At the r2SCANh level, KAlSe2 in C2/c shows a computed lowest direct bandgap of 3.74 eV, a mass per unit volume of 3.29 g/cc and an energy relative to the most stable decomposition products of -120 meV per atom.
According to r2SCAN+rVV10, Al2Sr3C12 in P-6m2 has a net spin moment of 0.0 Bohr magnetons per atom.
At the r2SCAN meta-GGA level, Sn2CoMn2 in Ibam shows a volume per atom of 19 Å³ per atom.
According to HSEsol, AgYTe2 in R-3m has a formation energy of -1.0 eV atom⁻¹.
When TaKTe3 (P21/c) is measured, the volume is 33.06 Å³/atom (293 K, diffraction). According to r2SCAN+rVV10, TaKTe3 in P63/mmc has a volume per atom of 33 Å³ per atom.
When SrPo (Fm-3m) is measured, the density is 6.3 g/cm³ (halite type). At the DFT (PBE) level, rock-salt SrPo shows a mass per unit volume of 6.05 g/cc and a cohesive energy E_c of 3.49 eV atom⁻¹.
According to r2SCAN meta-GGA, AlAuMn4 in P4/mmm has a net spin moment of 0.0 Bohr magnetons per atom.
According to r2SCAN meta-GGA, ZnCo8Fe14Zr6 in Fm-3m has a highest magnetic moment on any atom of 2.85 Bohr magnetons, a saturation magnetization of 1.29 T, an absolute spin polarisation at the Fermi level of 36 % and a ferromagnetic stabilization energy relative to the lowest competing magnetic order of 92 meV per magnetic atom.
At the r2SCAN meta-GGA level, NiLiN in P-6m2 shows a mass per unit volume of 3.48 g/cc, a cohesive energy E_c of 3.75 eV atom⁻¹ and an electronic density of states at the Fermi level N(E_F) of 0.385 per eV per atom.
At the r2SCAN meta-GGA level, NaPd2O4 in R-3m (remark: the magnetic order is undecided) shows a net spin moment of 0.1 Bohr magnetons per atom.
In the lab, OsCl4 (phase not stated) shows a density of 4.38 g/cm³ (293 K). At the r2SCAN+rVV10 level, OsCl4 in Cmmm shows a mass per unit volume of 4.74 g/cc, an energy relative to the most stable decomposition products of -30 meV per atom and a cohesive energy E_c of 3.45 eV atom⁻¹.
At the DD-r2SCANH with spin-orbit coupling level, LaKSe2 in R-3m shows a DD-r²SCANH direct–fundamental gap difference E_g,dir − E_g of 0.43 eV.